With GW (G0W0 from PBE), we obtain for GeSi3 (P3m1) (under biaxial strain of -1.5% in the (0001) plane) a theoretical Eg^dir of 1.458 eV. With PW91, we obtain for SnSiO4 (Cmmm) (under biaxial strain of +0.75% in the (010) plane) a theoretical Eg^dir of 1.141 eV. Calculations on HfGeO4 (I41/a) (+1.5% biaxial strain in the (001) plane) with PBEsol yield a theoretical Eg^dir of 4.044 eV. With GW (G0W0 from PBE), we obtain for wurtzite InP (P63mc) ((0001) plane strained biaxially by +2%, remaining dimensions unchanged) a theoretical Eg^dir of 1.141 eV. As measured, InP (P63mc) has a band gap of 1.42 eV (nanostructure, 300 K, photoluminescence). Calculations on YLuSi2O7 (C2/m) (-1.5% biaxial strain in the (100) plane, other dimensions held) with LDA yield a theoretical Eg^dir of 4.724 eV. With r²SCAN, we obtain for ScInGa2O6 (R3) (under biaxial strain of +0.75% in the (0001) plane) a theoretical Eg^dir of 3.210 eV. Calculations on an ultrathin sheet of ZnCl2 with revPBE+D3(BJ) yield a theoretical Eg^dir of 4.664 eV. Calculations on O2-LiCoO2 ((0001) plane strained biaxially by -2.25%, remaining dimensions unchanged) with PBE yield a theoretical Eg^dir of 1.228 eV. With GW (G0W0 from PBE), we obtain for CaTiO3 (P4mm) a theoretical Eg^dir of 4.898 eV. Experimentally, CaTiO3 (orthorhombic perovskite, Pnma) has a smallest direct gap of 3.5 eV (Gamma-Gamma, approximate). With HSEsol, we obtain for cubic AlF3 a theoretical Eg^dir of 10.52 eV. Experimentally, AlF3 (R-3c) has a band gap of 11.0 eV (approximate value). With B3PW91, we obtain for WMoSe2Te2 (P-6m2) (under biaxial strain of +1.5% in the (0001) plane) (remark: doubtful: the step to a band edge, which was taken from another method's bands, may not hold here) a theoretical Eg^dir of 0.978 eV. Calculations on Ba2ZrPbO6 (Fm-3m) with PBE0@PBE yield a theoretical Eg^dir of 4.707 eV. Calculations on CdZn5O6 (R3) (on the lattice of MgZn5O6) with HSE06@PBE yield a theoretical Eg^dir of 2.261 eV. Calculations on Sr2ZrPbO6 (P4mm) with HSE06@PBE yield a theoretical Eg^dir of 2.738 eV. Calculations on Na6S5O (P31m) (+3.6% biaxial strain in the (0001) plane, other dimensions held) with mBJ yield a theoretical Eg^dir of 2.058 eV. Calculations on CdZn5S6 (P3m1) (P = 1 GPa) with HSE06@PBE yield a theoretical Eg^dir of 2.678 eV. With PBE0@PBE, we obtain for an ultrathin sheet of GaS (biaxial strain ε∥ = +4.5%) a theoretical Eg^dir of 3.039 eV. With rev-vdW-DF2, we obtain for AlB5N4P2 (Cm) a theoretical Eg^dir of 1.233 eV. With revPBE+D3, we obtain for Rb2HgF4 (I4/mmm) (P = 2 GPa) a theoretical Eg^dir of 3.692 eV. Calculations on W2MoO9 (P-3m1) with PBE yield a theoretical Eg^dir of 0.451 eV. With PBE0, we obtain for CdZn3S4 (Pm) (under biaxial strain of -2.4% in the (100) plane) a theoretical Eg^dir of 3.420 eV. As measured, Cd0.25Zn0.75S (alloy, P63mc) has a band gap of 3.2 eV (film, optical absorption). Calculations on Mg8S5Se3 (P3m1) with HSE06@PBE yield a theoretical Eg^dir of 3.629 eV. With r²SCAN, we obtain for Ba2GaTaO6 (P4/mmm) a theoretical Eg^dir of 2.132 eV. With LDA, we obtain for AlB2N3 (C2/m) (P = 2 GPa) a theoretical Eg^dir of 3.042 eV.